Simulation summary

formula & symmetry & system & theory & remark & work function [eV] & observed \\
\hline
WAlN$_{2}$ & P3m1 & (11$\bar{2}$0) surface plane, 8.9-Å-thick slab & rSCAN & - & 3.7 & - \\
Sc$_{4}$COCl$_{4}$ & P2/m & 2D form, 2-layer slab & PBE+D3(BJ) & - & 4.3 & - \\
B2 TiRu & - & (110) surface plane, 13.1-Å-thick slab & DFT (r2SCAN) & - & 4.5 & - \\
Ni & - & (10$\bar{1}$0)-oriented slab, approx. thickness 9 Å, Cu instead of the outermost Ni & DFT (PBE) & - & 4.9 & - \\
CaF2-type NiSi$_{2}$ & - & (111) surface plane, 15.6-Å-thick slab & DFT (PBE) & - & 4.5 & NiSi2 (Fm-3m): work function 5.03 eV \\
ZrN & P63/mmc & (10-10) surface, 5.5 Å film & DFT (PBE) & - & 3.5 & ZrN (Fm-3m): work function 3.9 eV \\
FeSi-type CrSi & - & (001) surface plane, 6.8-Å-thick slab & DFT (r2SCAN) & doubtful & 4.4 & CrSi (P213): work function 3.47 eV (298 K) \\
B2 RuAl & - & (110) surface plane, 8.4-Å-thick slab & DFT (PBE) & - & 4.9 & - \\
TaNbAl6 & C2/m & (010) surface, 7.7 Å film & DFT (PBE) & - & 4.3 & - \\
WSiC$_{2}$ & P6$_{3}$mc & (11$\bar{2}$0) surface plane, 4.6-Å-thick slab & DFT (PBEsol) & - & 4.7 & - \\
Ni2In3 & P-3m1 & (0001) surface, 5.3 Å film & DFT (PBE) & - & 4.1 & - \\
CrAu$_{4}$ & I4/m & (110) surface plane, 9.3-Å-thick slab & DFT (r2SCAN) & - & 5.1 & - \\
ZrCuSi$_{2}$ & P4/nmm & (100) surface plane, 5.5-Å-thick slab & DFT (PBE) & - & 4.2 & - \\
LiAg & P6$_{3}$/mmc & (10$\bar{1}$0) surface plane, 5.1-Å-thick slab & DFT (PBE) & - & 3.4 & - \\
HfMoAs$_{4}$ & Cm & (010) surface plane, 5.0-Å-thick slab & RPBE & - & 4.1 & - \\
PtNiGeSi & Pmn2$_{1}$ & (100) surface plane, 7.0-Å-thick slab & DFT (PBEsol) & - & 4.8 & - \\
YAuSn & P6$_{3}$mc & (10$\bar{1}$0) surface plane, 8.2-Å-thick slab & DFT (PBE) & - & 4.5 & - \\
YAuPb & F-43m & (110) surface, 9.5 Å film & DFT (PBEsol) & - & 3.8 & - \\
ZrSeTe & P3m1 & 2D form, 1 layer thick & DFT (PBE) & - & 4.9 & - \\
BaPb$_{3}$ & R$\bar{3}$m & (0001) surface plane, 5.7-Å-thick slab & DFT (r2SCAN) & - & 2.6 & - \\
ordered CaSn$_{0.5}$Ge$_{0.5}$ & - & (010)-oriented slab, around 9 Å in thickness, indices relative to the ordered structure's axes, outermost Ca exchanged for Sr & hybrid DFT (HSE06) & - & 3.2 & - \\
TiNiGe & Pnma & (010) surface, 7.4 Å film & DFT (PBEsol) & - & 4.5 & - \\
TaMoS$_{2}$Se$_{2}$ & - & neutral Mo on the Se site in a sheet, calculated in a cell of 36 atoms & DFT (PBE) & doubtful & 5.6 & - \\
BaSi & Cmcm & (100) surface plane, 12.3-Å-thick slab & r²SCAN+SOC & - & 3.1 & - \\
Pd & Fm-3m & (110) surface, 9.6 Å film & DFT-LDA & - & 5.3 & work function 5.13 eV ((110) face, Experiment quoted from Yagi et al.) \\
rutile-type WO$_{2}$ & - & (100) surface plane, 5.0-Å-thick slab & DFT (PBEsol) & - & 6.0 & WO2 (P21/c): work function 4.95 eV \\
ordered Ta$_{0.5}$Nb$_{0.5}$N & P$\bar{6}$m2 & (11$\bar{2}$0) surface plane, 7.4-Å-thick slab & DFT (PBEsol) & - & 4.1 & - \\
MnCo & P$\bar{6}$m2 & (11$\bar{2}$0) surface plane, 8.5-Å-thick slab & WC & doubtful & 4.0 & - \\
Ti$_{3}$TeS$_{2}$Se$_{3}$ & - & 2D form & DFT (PBE) & doubtful & 5.2 & - \\
δ-TiH2 & Fm-3m & (111) surface, 12.8 Å film & DFT-LDA & - & 4.6 & - \\
3R-TaSe2 & R3m & sheet, 1 layer & DFT-LDA & - & 5.5 & TaSe2 (P63/mmc): work function 5.5 eV (film, 4 layers, in-situ ultraviolet photoemission) \\
ordered In$_{0.5}$Ga$_{0.5}$Te & R$\bar{3}$m & (11$\bar{2}$0) surface plane, 6.3-Å-thick slab & PW91 & - & 4.3 & - \\